Computed values

compound; symmetry; case; measured; method; result
zinc-blende AlAs; F-43m; -; -; r2SCAN+rVV10; total magnetic moment per atom 0.00 μ_B/atom
Ni32Ge8Si8C; Pm; no spin; -; DFT (r2SCAN); formation energy -0.32 eV/atom
LaRh₃B₂; No. 191; -; volume = 13.63 Å³/atom (diffraction); DFT (PBE); cell volume per atom 13.8 Å³ per atom
AlSb, doped with 10^19.5 cm⁻³ Zn, grown at 700 °C with anion share 1 and 10^−1 bar of hydrogen, annealed at 400 °C; -; -; -; VASP (PBEsol); "log₁₀(p/cm⁻³) 19.50; log₁₀ of the charge carried by compensating defects in e per cm³ 15.75; log₁₀ of the solubility C_sol in cm⁻³ 20.53; supersaturation of the dopant -0.490 eV"
Sr in 30 nm of Ga18In18N36; -; -; -; VASP (PBE+U); "trap level above the valence band edge 0.7751 eV; nonradiative electron capture barrier 0.103 eV; common logarithm of the Shockley–Read–Hall recombination lifetime -8.89 s; internal quantum efficiency (IQE) at a current density of 1000 A/cm² 2.82 %"
Sr incorporated into AlN; -; -; -; VASP (PBE+U); "trap level above the valence band edge 1.495 eV; common logarithm of the hole capture coefficient Ch -9.81 cm³/s; emission energy 3.49 eV; radiative electron capture rate constant 0.163 10⁻¹³ cm³/s"
YInF₆; No. 174; -; -; r2SCAN+rVV10; calculated minimum direct band gap 5.84 eV
OsSi; No. 221; (110) face; -; DFT (PBE); surface energy γ 1.77 J/m^2